Computed values

Task: estimate the r²SCAN+rVV10 shifted to the HSE06 gap result for CaTlCs₂Cl₅ in No. 123.
Answer: refractive index in the long-wavelength limit 1.69, high-frequency relative permittivity 2.86, optical constant n at 589 nm 1.72, double refraction at long wavelengths 0.023, 589 nm birefringence 0.022 and Abbe number Vd 31

Task: estimate the r²SCAN+rVV10 shifted to the HSE06 gap result for SnTlCsCl₆ in No. 149.
Answer: refractive index in the long-wavelength limit 1.70, high-frequency relative permittivity 2.90, optical constant n at 589 nm 1.74, double refraction at long wavelengths 0.038, 589 nm birefringence 0.044 and Abbe number Vd 28

Task: estimate the r²SCAN shifted to the HSE06 gap result for TiO₅Se in No. 62.
Answer: refractive index in the long-wavelength limit 1.89, high-frequency relative permittivity 3.59, optical constant n at 589 nm 1.96, double refraction at long wavelengths 0.168, 589 nm birefringence 0.201 and Abbe number Vd 19

Task: estimate the r²SCAN+rVV10 shifted to the HSE06 gap result for PbIn2ThTe4 in P2/m.
Answer: refractive index in the long-wavelength limit 3.74, high-frequency relative permittivity 14.0, optical constant n at 589 nm 4.82, double refraction at long wavelengths 0.199, 589 nm birefringence 0.517 and direct absorption onset at α = 1 μm⁻¹ 1.39 eV

Task: estimate the r²SCAN+rVV10 shifted to the HSE06 gap result for CaPu2Br6 in C2/m.
Answer: refractive index in the long-wavelength limit 2.35, high-frequency relative permittivity 5.52, optical constant n at 589 nm 1.69, double refraction at long wavelengths 0.628, 589 nm birefringence 0.631 and direct absorption onset at α = 1 μm⁻¹ 1.27 eV

Q: What does r²SCAN shifted to the HSE06 gap give for GaSrH₅ in No. 62?
A: The refractive index in the long-wavelength limit is 1.87, the high-frequency relative permittivity is 3.51, the optical constant n at 589 nm is 1.93, the double refraction at long wavelengths is 0.035, the 589 nm birefringence is 0.040 and the Abbe number Vd is 24.

Task: estimate the r²SCAN+rVV10 shifted to the HSE06 gap result for Er₂SmRb₃S₆ in No. 12.
Answer: refractive index in the long-wavelength limit 2.15, high-frequency relative permittivity 4.63, optical constant n at 589 nm 2.25, double refraction at long wavelengths 0.088, 589 nm birefringence 0.110 and Abbe number Vd 16

Q: What does r²SCAN shifted to the HSE06 gap give for SrRa₂PoO₆ in No. 148?
A: The refractive index in the long-wavelength limit is 1.97, the high-frequency relative permittivity is 3.87, the optical constant n at 589 nm is 2.02, the double refraction at long wavelengths is 0.008, the 589 nm birefringence is 0.009 and the Abbe number Vd is 26.

Task: estimate the r²SCAN shifted to the HSE06 gap result for Ti₂Y₂O₇ in No. 36.
Answer: refractive index in the long-wavelength limit 2.11, high-frequency relative permittivity 4.46, optical constant n at 589 nm 2.16, double refraction at long wavelengths 0.027, 589 nm birefringence 0.028 and Abbe number Vd 32
In experiments on Ti2Y2O7 (Fd-3m), the refractive index is 2.34 (quoted bulk value).

Q: What does r²SCAN shifted to the HSE06 gap give for VTiCrS₄ in No. 8?
A: The refractive index in the long-wavelength limit is 3.66, the high-frequency relative permittivity is 13.4, the optical constant n at 589 nm is 3.37, the double refraction at long wavelengths is 0.648, the 589 nm birefringence is 2.615 and the direct absorption onset at α = 1 μm⁻¹ is 1.55 eV.

Task: estimate the r²SCAN shifted to the HSE06 gap result for GdLi₃Sb₂ in No. 164.
Answer: refractive index in the long-wavelength limit 3.70, high-frequency relative permittivity 13.7, optical constant n at 589 nm 3.76, double refraction at long wavelengths 0.055, 589 nm birefringence 0.392 and direct absorption onset at α = 1 μm⁻¹ 0.96 eV

Task: estimate the r²SCAN shifted to the HSE06 gap result for Pr2MoB2O9 in P-1.
Answer: refractive index in the long-wavelength limit 1.91, high-frequency relative permittivity 3.64, optical constant n at 589 nm 1.94, double refraction at long wavelengths 0.080, 589 nm birefringence 0.086 and Abbe number Vd 38